Computed values

BEEF-vdW predicts that Mn5Si3-type Zr₅Si₃ (space group P6₃/mcm) has an a-axis length of 7.995 angstrom and a lattice parameter c of 5.572 angstrom. In experiments on Zr5Si3 (P63/mcm), a = 7.885 Å (hexagonal).

r²SCAN+D4 gives D88 pentatitanium trisilicide a magnetic moment per atom of 0.00 μ_B/atom.

PBE+D3 predicts that wolframite-type MnMoO4 (space group P2/c) (remark: D3 may have made this false) has a formation enthalpy of -1.89 eV/atom. Experiment gives MnMoO4 (C2/m) a formation enthalpy of -1190 kJ/mol, or -2.06 eV/atom (298 K, thermochemical tables).

PBE0 gives CuFeS2 (space group I-42d) a site-resolved spin magnetic moment of Fe of 3.70 μ_B. When CuFeS2 (I-42d) is measured, the ordered moment is 3.85 μB (chalcopyrite, tetragonal, for Fe, powder neutron diffraction).

B3LYP gives marcasite-type osmium diphosphide a mean atomic volume of 15.2 A^3/atom. In the lab, it shows a volume of 14.45 Å³/atom (120 K, diffraction).

BEEF-vdW predicts that cubic sodium chlorate has a G_iso of 13.8 GPa, an isotropic modulus of elasticity E of 35.2 GPa, a ν_iso of 0.278, an elastic stiffness c11 of 48.4 GPa, an elastic stiffness c12 of 15.4 GPa and an elastic stiffness c13 of 15.4 GPa. When NaClO3 (P213) is measured, the shear modulus is 13.8 GPa (cubic, 298 K, Hill average of single-crystal constants, ultrasonic pulse), the Poisson's ratio is 0.271 (cubic, 298 K, Hill average of single-crystal constants, ultrasonic pulse), the C11 is 48.9 GPa (single crystal, 299 K) and the C12 is 14.7 GPa (cubic).

vdW-DF-cx gives gadolinium vanadate (space group I4₁/amd) a site-resolved spin magnetic moment of Gd of 6.82 μ_B.

HSE06+D3 gives phenacite-type lithium molybdate (remark: of the electrons alone, at long wavelengths) a refr. index of 1.65 and a double refraction of 0.00584.